Computed values

Compound & Space group & Case & Functional & Remark & Result & experiment \\
\hline
chalcopyrite ZnSiSb2 & - & - & DFT (r2SCAN) & - & volumetric mass density 5.10 g/cm^3; energy relative to competing phases 45 meV/atom; crystal binding energy relative to isolated atoms 2.84 eV/atom & - \\
hexagonal ZrFe6Sn6 & P6/mmm, no. 191 & (10-11) surface & DFT (r2SCAN) & - & surface energy 1.06 J/m² & - \\
HgZn2Se3 & Cc & - & r2SCAN+rVV10 & - & modulus of elasticity in shear 23 GPa; modulus of elasticity 61 GPa & - \\
orthorhombic Pd3Te2 & Cmcm, no. 63 & (131) surface & DFT (r2SCAN) & - & surface energy 0.58 J/m² & - \\
hexagonal HfMnGe & P-62m, no. 189 & - & DFT (r2SCAN) & - & modulus of elasticity in shear 83 GPa; modulus of elasticity 203 GPa & - \\
Th2NiRu & P21/m & (11-2) surface, no spin & DFT (r2SCAN) & - & surface energy 1.22 J/m² & - \\
orthorhombic PbCu2S2 & Pnma, no. 62 & (102) surface & r2SCAN+rVV10 & may be polar & surface energy 0.59 J/m² & - \\
monoclinic Ca4Au5Ge3 & Cm, no. 8 & (001) surface & the study of adsorption in BEEF-vdW (on RPBE's structures) & - & BEEF-vdW error estimate for E_ads(H) 0.09 eV; standard deviation σ_BEEF of the binding energy of adsorbed OOH 0.50 eV; σ_BEEF-vdW(ΔE_ads(H) − ΔE_ads(OOH)) 0.50 eV & - \\
cubic Bi4Si3O12 & I-43d, no. 220 & Cu(i) & r2SCAN, against HSE06's band edges & - & acceptor ionization energy 3.86 eV & - \\
anti-bixbyite Ca3N2 & - & no spin & DFT (r2SCAN) & - & atomic volume 18.5 A^3/atom & - \\
rhombohedral NaBS2 & R-3c, no. 167 & - & r2SCAN+rVV10 & - & bulk modulus 25 GPa & - \\
orthorhombic Nb3SiTe6 & Pnma, no. 62 & - & r2SCAN+D4 & the magnetic order is undecided & magnetic moment per atom 0.04 Bohr magnetons per atom & - \\
Co3Ga & P63/mmc & (0001) surface & DFT (r2SCAN) & - & WF 4.88 eV & - \\
orthorhombic ThHf3N5 & Cmcm, no. 63 & (132) surface & DFT (r2SCAN) & - & surface energy 1.66 J/m² & - \\
monoclinic TlBi & P2_1/m, no. 11 & (010) surface & RPBE & - & surface energy 0.09 J/m² & - \\
rhombohedral Mg4Se3S & R3m, no. 160 & - & the study of doping limits (r2SCAN+rVV10, against HSE06's band edges) & - & E_CBM − E_pin for n-type doping -0.66 eV; p-type pinning level E_pin − E_VBM 0.36 eV; min(n-type doping limit below CBM, p-type doping limit above VBM) -0.66 eV & - \\
alpha-quartz SiO2 & - & no spin & hybrid DFT (HSE06) & - & atomic volume 13.0 A^3/atom & SiO2 (P3221): volume = 12.56 Å³/atom (diffraction) \\
monoclinic Hg3TeSe2 & Cc, no. 9 & - & r2SCAN+rVV10 & - & E_f -0.20 eV/atom & - \\
monoclinic MgCr2S4 & C2/m, no. 12 & V(Cr)^×, Cr-rich & DFT (r2SCAN) & - & formation energy E_f 5.27 eV & - \\
Cd2SnGeAs4 & I-4 & interstitial H & a hydrogen-like model (on r2SCAN+rVV10's band mass) & a hydrogen-like estimate & HSE06 donor charge transition level below the conduction band minimum 0.00 eV; depth of the deepest CTL from the closest band edge (HSE06 hybrid functional) 0.00 eV & - \\
olivine-type CaYGaO4 & Pnma & - & HSE06, of the electrons alone, at long wavelengths & - & RI 1.802; n_max − n_min 0.005 & - \\
monoclinic AgTaO3 & C2/m, no. 12 & - & r2SCAN+rVV10 & - & computed E_g 2.15 eV & - \\
orthorhombic Y3Fe2Ge7 & Cmmm, no. 65 & - & DFT (r2SCAN) & - & modulus of elasticity in shear 42 GPa; modulus of elasticity 109 GPa & - \\
orthorhombic HoRhO3 & - & - & DFT (r2SCAN) & 4f levels left out & computed E_g 1.26 eV & - \\